Computed values

| Formula | Symmetry | Theory | Volume [Å³/atom] | experimental value |
|---|---|---|---|---|
| petedunnite (CaO6Si2Zn) | - | DFT-r2SCAN | 11.1 | volume = 11.10 Å³/atom (298 K, diffraction) |
| CrLiSe2 | Pnnm | DFT-r2SCAN | 17.7 | - |
| CuS7Sm3Sn | P63 | DFT-r2SCAN | 22.2 | - |
| CaLaO(BO3) | Pmm2 | DFT-r2SCAN | 14.2 | - |
| CNa3 | P-3 | r2SCAN+rVV10 | 29.7 | - |
| Li4N4ScTa | P2/m | DFT-r2SCAN | 9.4 | - |
| β-GaHO2 | Pmn21 | r2SCAN+rVV10 | 7.8 | GaHO2 (Pnma): volume = 8.21 Å³/atom (303 K, diffraction) |
| cubic O3SrW | - | DFT-r2SCAN | 12.7 | - |
| Li2NaSb | Fm-3m | DFT-HSE06 | 19.6 | - |
| CaPd3Zn2 | P6/mmm | DFT-PBEsol | 17.3 | - |
| Ca3LiN4Nb | P-1 | r2SCANh | 15.2 | - |
| Sc3Se8 | R-3 | DFT-r2SCAN | 25.1 | - |
| HfN2SeZr | P-3m1 | DFT-r2SCAN | 15.1 | - |
| HgO9Sr3Ta2 | P-3m1 | DFT-r2SCAN | 14.3 | - |
| BaO6SrTi2 | Pmm2 | DFT-r2SCAN | 12.5 | - |
| Cs2O3Sn2 | P21 | r2SCAN+rVV10 | 25.1 | Cs2O3Sn2 (Pnma): volume = 26.63 Å³/atom (diffraction) |